- hexagonal W5MoN6 [No. 187], (0001)-plane biaxial strain: +0.5%: DFT-PBE cell length a 2.885 Å, unit-cell parameter c 17.36 Å, theoretical density 14.59 g/cm3, mean nearest-neighbour distance 2.193 Å, shortest center-to-vertex distance in the Mo coordination polyhedron 2.244 Å, longest Mo–neighbour distance in the first coordination sphere 2.244 Å
- triclinic Sn2Sb2Te5 [No. 2], ordered P-1 structure with 50% unlike-atom pairs: PET-MAD-S 1.6 (machine-learned potential) G_VRH 18.40 GPa, E_Hill 44.13 GPa, highest Γ-point phonon frequency of the simulation cell 148.7 cm^-1, energy difference ΔE with respect to the Cm ordered configuration -3.345 meV/atom, νH 0.199, aggregate compressional wave velocity VP 2.852 km/s
- rhombohedral TlGa3AlN5 [No. 160]: BLYP+D3(BJ) enthalpy of formation -0.6 eV atom⁻¹
- rock-salt VC [Fm-3m]: rSCAN enthalpy of formation -0.6 eV atom⁻¹ [experimental value: formation enthalpy -24.35 kcal/mol (298 K, sample of questionable purity and stoichiometry, combustion calorimetry)]
- theta-aluminium oxide, +1% strain applied along the [010] axis: DFT-PBE lowest zone-center optical phonon frequency (negative if imaginary) 191.8 cm^-1
- monoclinic TiSSe [No. 11]: PBE+D3(BJ) theoretical density 4.552 g/cm3, mean nearest-neighbour distance 2.448 Å, cell length a 5.721 Å, b 3.421 Å, unit-cell parameter c 5.924 Å, interaxial angle β in the conventional cell 90.70 degrees
- SbTaSe4, 2D slab: PBE+rVV10L theoretical E_gap 0.0 eV
- TiPTe3 [R-3]: PBE+D3(BJ) density of electronic states g(E) within roughly 0.2 eV on either side of the Fermi level 0.550 states/eV per atom, spin polarization P close to the Fermi level 24.90 %, largest local magnetic moment (spin contribution) 0.746 μ_B
- monoclinic lead hafnate [No. 8]: DFT (r2SCAN) (remark: doubtful: it includes the strain energy of another functional's geometry) enthalpy of formation -2.6 eV atom⁻¹
- trigonal silicon carbide [No. 156], (0001)-plane biaxial strain: -0.75%: GFN1-xTB (tight binding) atomic volume 11 Å³ per atom [experimental value: unstrained SiC (24-layer polytype, R3m): volume 10.37 Å³/atom (diffraction)]
- L12 TiPd3: DFT (LDA) (remark: doubtful) density of electronic states g(E) within roughly 0.2 eV on either side of the Fermi level 0.323 states/eV per atom
- ScInAl2N4 [Imma], Imma order with 62% unlike pairs: DFT-PBEsol orientationally averaged effective hole mass (harmonic average) 0.537 m_e, energy difference ΔE with respect to the P2/m ordered configuration 61.85 meV/atom
- WMoO6, 2D slab, uniaxial strain of -1.2% parallel to the shortest primitive vector: DFT-PBE (remark: doubtful) ionization energy 8.2 eV
- double perovskite strontium copper tellurate: DFT-PBEsol enthalpy of formation -1.9 eV atom⁻¹
- YSeH [P-6m2], -1.2% uniaxial strain along [11-20]: DFT-PBEsol lowest zone-center optical phonon frequency (negative if imaginary) 191.8 cm^-1
- tetragonal Li2GdCu9 [No. 127]: PBE+U atomic volume 14 Å³ per atom
- trigonal Mo3TiS5Se3 [No. 156]: optB88-vdW density of electronic states g(E) within roughly 0.4 eV on either side of the Fermi level 0.218 states/eV per atom
- Co3Ag3Ga2 [Pmmm]: DFT-PBE net magnetization 0.5 Bohr magnetons per atom
- rhombohedral Sc3GaO6 [No. 146], pressure: 4 GPa: DFT (LDA) electron effective mass 1.80 m_e
- nickeline (nickel arsenide), lattice fixed to that of MnAs: DFT-PBEsol density of electronic states g(E) within roughly 0.2 eV on either side of the Fermi level 0.563 states/eV per atom, average vF 5.698 10⁵ m/s, largest local magnetic moment (spin contribution) 0.000 μ_B
- cubic dititanium carbide [No. 227], (001)-plane biaxial strain: +3%: DFT (r2SCAN) atomic volume 14 Å³ per atom
- hexagonal lanthanum oxysulfide, (0001)-plane biaxial strain: +1.5%: RPBE atomic volume 21 Å³ per atom [experimental value: unstrained La2O2S (P-3m1): volume 19.70 Å³/atom (diffraction)]
- orthorhombic Au4CuIn2Sn [No. 25]: DFT-PBEsol (remark: doubtful: the k-mesh, or the interpolation on it, may be too coarse) density of electronic states g(E) within roughly 0.2 eV on either side of the Fermi level 0.340 states/eV per atom
- triclinic MgCdHg3ZnTe6 [No. 1], +1.2% strain applied along the [010] axis: DFT (LDA) ΔE vs. the undeformed cell 0.603 meV/atom, axial stress under uniaxial loading (tensile positive) 0.526 GPa